Calculations on naquite (iron monosilicide) (+1% biaxial strain in the (111) plane) with TPSS yield a volume of 11 Å³ per atom.

With EAM (force field), we obtain for NiAl7 [C2/m, #12] (-0.75% biaxial strain in the (001) plane) a volume of 15 Å³ per atom.

With PBE, we obtain for GaAlN2 [P3m1] (+0.75% biaxial strain in the (11-20) plane) a volume of 11 Å³ per atom.

As measured, PbO (P4/nmm) has a volume of 19.68 Å³/atom (77 K, diffraction). With rev-vdW-DF2, we obtain for tetragonal plumbous oxide a volume of 20 Å³ per atom.